Computed values

When LiNbO3 (P4mm) is calculated with HSE06, the absorption edge at α = 10 μm⁻¹ is 5.311 eV, the reflectance R at λ = 589 nm is 10.98 %, the index of refraction at 589 nm is 1.991, the Im(ñ) at 589 nm is 0.000, the index of refraction at 193 nm is 2.965 and the Im(ñ) at 193 nm is 0.613. Experimentally, LiNbO3 (trigonal, R3c) has a refractive index of 2.286 (at 633 nm).
We ran LDA on SiGe8C (R3m) and found that its formation enthalpy is 0.29 eV atom⁻¹.
We ran r2SCAN on NiAl₄Si (P4/mmm) (with the lattice vectors of PtAl₄Si) and found that its mean nearest-neighbour distance is 2.524 Å and its average distance from the Ni site to its 8 nearest neighbors is 2.501 Å.
We ran PBEsol on ZrPt₂Ag (P4/mmm) and found that its elastic modulus C13 is 128.3 GPa, its elastic modulus C33 is 353.5 GPa, its elastic modulus C44 is 73.72 GPa, its Drude plasma energy ħω_p averaged over directions is 4.710 eV, its ab-plane unscreened plasma frequency is 5.166 eV and its c-axis unscreened plasma energy is 3.632 eV.
We ran HSE06 on rocksaline MgMoN₂ and found that its computed band gap is 1.27 eV.
When K2NaAlF6 (Fm-3m) is calculated with r2SCAN, the volume per atom is 13.1 Å³/atom. In the lab, K2NaAlF6 (Fm-3m) shows a volume of 13.36 Å³/atom (diffraction).
When CaRuGa2 (P4/mmm) is calculated with HSE12+SOC, the frequency of the lowest Γ-point optical mode (negative values denote imaginary frequencies) is 145.2 1/cm.
When SrPdAu₄ (P6̄m2) is calculated with r2SCAN, the computed band gap is 0.00 eV.
We ran HSE06 on nickel disilicide (Fm3̄m) ([110] axis strained by +3%, remaining dimensions unchanged) (remark: without LO-TO splitting) and found that its highest-frequency Γ mode without LO–TO splitting is 329 1/cm.
We ran r2SCAN on Cu₄AgIn (C2/m) (with the lattice vectors of Au₄AgIn) (remark: without LO-TO splitting) and found that its highest-frequency Γ mode without LO–TO splitting is 129 1/cm.
When TaPd₂ (Immm) is calculated with PBEsol, the volume per atom is 15.3 Å³/atom. Experiment gives it a volume of 15.36 Å³/atom (diffraction).
When Be₃Cd₂Zn₂Se₇ (R3m) is calculated with r2SCAN (remark: without LO-TO splitting), the highest-frequency Γ mode without LO–TO splitting is 552 1/cm.
When CaY₂InO (P4/mmm) is calculated with PBEsol (remark: without LO-TO splitting), the highest-frequency Γ mode without LO–TO splitting is 380 1/cm.
When CaCo₂BP (I4mm) is calculated with MS-B86bl, the volume per atom is 13.6 Å³/atom.
When SnPt₂Se₆ (P3̄m1) is calculated with HSE06+D3(BJ), the frequency of the lowest Γ-point optical mode (negative values denote imaginary frequencies) is 30.25 1/cm.
When tetragonal potassium azide is calculated with DD-r2SCANH, the computed Eg^dir is 7.705 eV.